Simulation summary

rVV10 predicts that Ga₂AlBP₄ (Pmm2) has a theoretical lowest direct band-gap energy E_dir of 1.411 eV. PBE gives SnGe₃HfSiN₈ (Pm) (uniaxially strained by +1.5% along [100]) an atomic volume of 13.8 Å³/atom. r2SCAN predicts that RuNiAl₂ intermetallic (P4/mmm) (uniaxially strained by -0.5% along [100]) has a DOS within ~0.2 eV of E_F of 0.331 states/eV per atom and an average band velocity magnitude at E_F of 5.557 10⁵ m/s. r²SCAN+rVV10 predicts that MoReS₂Se₂ (P6̄m2) (at 6 gigapascals) (remark: doubtful: the cells may be in different spin or electronic states, so their differences needn't come from the stated change) has a density of states at the Fermi level of 0.740 states/eV per atom. MACE-MPA-0 (machine-learned potential) gives SnSi₂Ge₃ (Cm) (atomic ordering with Imm2 symmetry) an atomic volume of 23.8 Å³/atom. PBEsol gives aluminum tantalate (Cmmm) an E − E(Pbcn) of 50.50 meV per atom. MACE-MPA-0 (machine-learned potential) predicts that AgCuTa2O6 (R32) (remark: without LO-TO splitting) has a maximum zone-center phonon frequency (no LO-TO splitting) of 850 cm⁻¹. PBE+U predicts that SrMn4AlO7 (Cmc21) has a maximum site-projected spin moment of 4.570 Bohr magnetons. PBE gives Ag₃CuIn₈ intermetallic (C222) ((001) in-plane biaxial strain of -4.5%, no out-of-plane cell relaxation) an average in-plane stress (tensile positive) of -8.325 GPa. PBE predicts that beryllium cadmium zinc selenide (BeCd₂ZnSe₄) (Pm) (+1.5% (100) biaxial strain) has a longest Cd–neighbour distance in the first coordination sphere of 2.657 Å and an out-of-plane strain ε_⊥ for the (100) orientation of -0.892 %. PBE predicts that Ge₃Si₃N₈ (P6̄) (+2.4% (0001) biaxial strain) has an atomic volume of 12.1 Å³/atom. LDA gives W4S5Se3 (P3m1) (-0.5% biaxial strain in the (0001) plane) a m_h* (harmonic average over directions) of 0.775 m₀. PET-OMAD-S (machine-learned potential) predicts that CoNi7Si4 (P-3m1) (at 5 GPa) has an atomic volume of 10.3 Å³/atom. PET-OMat-S (machine-learned potential) predicts that Cd3MgS2Se2 (Cmm2) has a G_H of 16.67 GPa, a VRH-averaged elastic modulus E of 44.92 GPa, a Poisson's ratio (Hill) of 0.347, a polycrystalline longitudinal elastic wave velocity v_l of 3.996 km/s, a speed of sound (shear waves, polycrystal) of 1.934 km/s and a Debye temperature from elastic wave velocities of 215.2 K. PBE predicts that GaAl₃B₂As₆ (Cm) has a shortest Al nearest-neighbour distance of 2.413 Å and a longest Al–neighbour distance in the first coordination sphere of 2.541 Å. PBEsol predicts that VW₄Ge₃Si₇ (Cm) (-3.6% (100) biaxial strain) has a lattice constant a of 20.14 Å, a cell length b of 4.389 Å, a unit cell dimension c of 4.400 Å, a ρ of 10.31 g cm⁻³, a mean NN distance of 2.529 Å and a shortest W nearest-neighbour distance of 2.531 Å. PW91 gives gallium aluminum oxide (GaAl₃O₆) (R3̄) (R3̄ configuration, 12% heteroatomic pairs) (remark: doubtful: it includes the strain energy of another functional's geometry) an energy difference ΔE with respect to the R3 ordered configuration of 1.604 meV per atom. r2SCAN predicts that magnesium zinc oxide (Mg₂Zn₃O₅) (R3m) (remark: doubtful: it includes the strain energy of another functional's geometry) has an enthalpy of formation of -2.11 eV per atom. PBEsol predicts that PbSn4S5 (I4/mmm) (-0.75% biaxial strain in the (001) plane) has an out-of-plane strain ε_⊥ for the (001) orientation of 0.152 %. MACE-MPA-0+D3(BJ) (machine-learned potential) gives Li8SnO6 (P63cm) a bulk modulus of 82 GPa. r²SCAN+D3(BJ) predicts that CsCl-type LiHg (Pm3̄m) has a bulk modulus of 41 GPa. PBEsol predicts that Zn₅S₂Se₂Te (R3m) (+1.6% (0001) biaxial strain) has an atomic volume of 22.7 Å³/atom. PBE predicts that cubic SZO has an average electron effective mass of 0.51 m₀. PBEsol gives titanium ruthenium iron oxide (Ti₂RuFeO₆) (R3) (at 4.5 gigapascals) a volume change of -1.712 %. r2SCAN predicts that Pt₂Al₃ intermetallic (P3̄m1) (at 12 gigapascals) has an atomic volume of 15.0 Å³/atom. PBEsol gives tantalum niobium nitride (TaNbN₂) (Imm2) a longest N–neighbour distance in the first coordination sphere of 2.219 Å. MACE-MPA-0 (machine-learned potential) predicts that Ga₃AlN₂As₂ (Cmm2) (-0.5% (001) biaxial strain) (remark: doubtful: it relaxed to a cell whose proportions differ from the given one's by over 8%) has an atomic volume of 16.5 Å³/atom. GFN1-xTB (tight binding) predicts that GeSi₄C₅ (R3m) has an average electron effective mass of 0.43 m₀. PBEsol gives sudburyite (PdSb) (P63/mmc) an atomic volume of 20.1 Å³/atom. In the lab, it shows a volume of 20.10 Å³/atom (diffraction). revTPSS predicts that barium titanium zirconium oxide (Ba₃Ti₂ZrO₉) (Cmmm) ((001) in-plane biaxial strain of -2.4%, no out-of-plane cell relaxation) (remark: doubtful) has a m_h* (harmonic average over directions) of 1.209 m₀. PET-OMat-S (machine-learned potential) predicts that MgEu intermetallic (Pm3̄m) (uniaxially strained by -2% along [001]) has a strain energy per atom of 0.620 meV per atom and a uniaxial normal stress (compression negative) of -0.318 GPa. AM05 gives aluminum gallium phosphide (Al₂GaP₃) (Cc) ((001) in-plane biaxial strain of +3%, no out-of-plane cell relaxation) a theoretical VBM–CBM gap of 1.47 eV.